Calculated properties

| Compound | Symmetry | Case | experiment | Functional | Result |
|---|---|---|---|---|---|
| Ge3O3N2 | Cmc21 | - | - | HSE | calculated band gap E_g 4.28 eV |
| Ga2Mg2SrN4 | P4/m, tetragonal | - | - | r²SCANh | calculated band gap E_g 2.89 eV |
| Ti2LiO3 | P4/mmm, tetragonal | - | - | r²SCAN | V/N 10.8 Å³/atom |
| CaGe2As2 | R-3m, rhombohedral | - | - | HSE | calculated band gap E_g 0.00 eV |
| CoSc3O6 | R-3 | - | - | r²SCAN | bulk modulus 196 GPa |
| ordered Mg0.5Cd0.5S | P-4m2, tetragonal | temperature: 300 | - | Boltzmann equation in PET-MAD, on a structure that the potential relaxed and DFT didn't | four-phonon scattering rate normalized to the total rate for heat-carrying phonons at 300 K (BTE with MLP force constants) 15.0 %; MLIP-BTE mean free path Λ_50 at 50% thermal conductivity accumulation at 300 K 35.5 nm; κ_lat (a axis, 300 K, MLIP-BTE) 9.69 W/(m K); MLIP-based phonon thermal conductivity in the b direction at 300 K from Boltzmann transport theory 9.69 W/(m K); lattice contribution to the c-axis thermal conductivity at 300 K from Boltzmann transport theory with a machine learning potential (MLP) 4.57 W/(m K) |
| Sc4Y2SiS5 | C2/m, monoclinic | - | - | GGA-PBEsol | density ρ 4.03 g/cm3; signed distance to the hull of all other phases (positive above) 39 meV/atom; N(E_F) 0.43 per eV per atom |
| reidite (zirconium silicate) | - | - | ZrSiO4 (I41/amd): band gap = 7.1 eV (estimate from synchrotron-excited luminescence spectra) | HSE | calculated band gap E_g 6.04 eV |
| ordered Cs0.875Li0.125Pb | C2/c, monoclinic | - | - | r²SCAN+rVV10 | V/N 44.9 Å³/atom |
| LiBeAlV2O8 | P3 | temperature: 300 | - | Boltzmann equation in PET-MAD, on a structure that the potential relaxed and DFT didn't | orientationally averaged κ_ph at T = 300 K from the BTE with MLIP force constants 9.26 W/(m K); lattice thermal conductivity along the most conductive direction at 300 K from the Boltzmann transport equation with a machine-learned potential 9.80 W/(m K); lattice thermal conductivity along the least conductive direction at 300 K (BTE, machine-learned potential) 8.18 W/(m K); max/min LTC anisotropy at 300 K (MLIP-BTE) 1.20; average lattice thermal conductivity without isotope scattering at 300 K from the Boltzmann transport equation with a machine-learned interatomic potential 9.27 W/(m K); MLIP-BTE average phonon linewidth normalized by frequency at 300 K 1.62 % |
| GaZnRb2As2Br | I-4m2, tetragonal | - | - | r²SCAN | magnetic moment 0.00 μB/atom |
| ZrTiRu3RhAlSi | R3m | temperature: 300 | - | Boltzmann equation in the hybrid HSE06 | average κ_L at 300 K (HSE06, BTE) 18.30 W/(m K); κ_L along the lowest-κ direction at 300 K (HSE06, BTE) 18.07 W/(m K); ratio of κ_L along the most conductive direction to that along the least conductive at 300 K (Boltzmann transport, HSE06) 1.04; phonon ⟨Γ/ω⟩ at 300 K (HSE06, BTE) 0.30 %; coherence (tunnelling) conductivity normalised to total κ_L at 300 K (HSE06 + BTE) 1.00 % |
| PdMg | P4/mmm, tetragonal | - | - | r²SCAN | density ρ 6.94 g/cm3; signed distance to the hull of all other phases (positive above) -79 meV/atom; cohesive energy 3.63 eV atom⁻¹; N(E_F) 0.35 per eV per atom |
| (101)-oriented ScSbTe surface | P4/nmm, tetragonal | - | - | r²SCAN | WF 4.90 eV |
| ZrO(SeO3) | P21/m | - | - | r²SCAN | high-frequency dielectric constant 3.96 |
| ScTiNbB6 | P63/mmc | - | - | r²SCAN | minimum over directions of the r2SCAN phonon-limited resistivity ρ at 300 K 7.21 uOhm cm |